Computed values

Task: estimate the HSE06 hybrid DFT result for RbNa2TaSe4 (space group I-42m).
Answer: theoretical widest gap near the Fermi level 2.892 eV and theoretical gap between filled and empty levels 2.892 eV

Q: What does HSE06 hybrid DFT give for NaTlCdTe2 (space group C2/m, No. 12)?
A: The theoretical widest gap near the Fermi level is 1.659 eV and the theoretical gap between filled and empty levels is 1.659 eV.

Task: estimate the HSE06 hybrid DFT result for GeSb4STe6 (space group P-3m1, No. 164).
Answer: theoretical widest gap near the Fermi level 0.496 eV and theoretical gap between filled and empty levels 0.496 eV

Task: estimate the r2SCAN meta-GGA result for a Sb substitutional on Al in MgAl2O4 (space group I41/amd, No. 141) (1 of 8 replaced).
Answer: theoretical widest gap near the Fermi level 2.295 eV and theoretical gap between filled and empty levels 2.295 eV

Task: estimate the evGW0@r²SCAN result for GaAl5P5As (space group Pm).
Answer: theoretical widest gap near the Fermi level 2.280 eV and theoretical gap between filled and empty levels 2.280 eV

Q: What does HSE06 hybrid DFT give for a neutral Cu interstitial in Cd10SSe5Te4 (space group P1) (40-atom cell)?
A: The theoretical widest gap near the Fermi level is 0.919 eV and the theoretical gap between filled and empty levels is 0.000 eV.

Task: estimate the HISS result for a N substitutional on O in CsCoC4O4 (space group I-4, No. 82) (1 of 16 replaced) (remark: doubtful).
Answer: theoretical widest gap near the Fermi level 3.302 eV

Q: What does r2SCAN meta-GGA give for Cl substituting for S (next to 4 Cd) in Cd3Hg2ZnS6 (space group P3m1) (1 in 18)?
A: The theoretical widest gap near the Fermi level is 0.437 eV and the theoretical gap between filled and empty levels is 0.000 eV.

Experiment gives undoped GaAs (sphalerite, F-43m) a band gap of 1.43 eV (at Γ).
Task: estimate the r²SCAN50 result for a Ta substitutional on Ga in WZ GaAs (1 of 24 replaced).
Answer: theoretical widest gap near the Fermi level 3.648 eV, theoretical gap between filled and empty levels 3.648 eV, net spin moment of the cell 2 μB and largest spin moment on one atom 1.253 μB

Task: estimate the HSE06 hybrid DFT result for GaGeO3 (space group P-31m, No. 162).
Answer: theoretical widest gap near the Fermi level 3.902 eV and theoretical gap between filled and empty levels 3.902 eV

Task: estimate the evGW0@r²SCAN result for a P substitutional on O in KO2Cl (space group Cmcm, No. 63) (dopant: P, 6.25%) (remark: doubtful).
Answer: theoretical widest gap near the Fermi level 3.451 eV

In the lab, undoped Sr2SnO4 (Cmce) shows an optical gap of 4.6 eV (roughly, at an unstated temperature, by optical absorption).
Q: What does DFT (PBEsol) give for a Mo substitutional on Sn in Sr2SnO4 (space group P42/ncm, No. 138) (1 of 4 replaced)?
A: The theoretical widest gap near the Fermi level is 2.318 eV and the theoretical gap between filled and empty levels is 0.000 eV.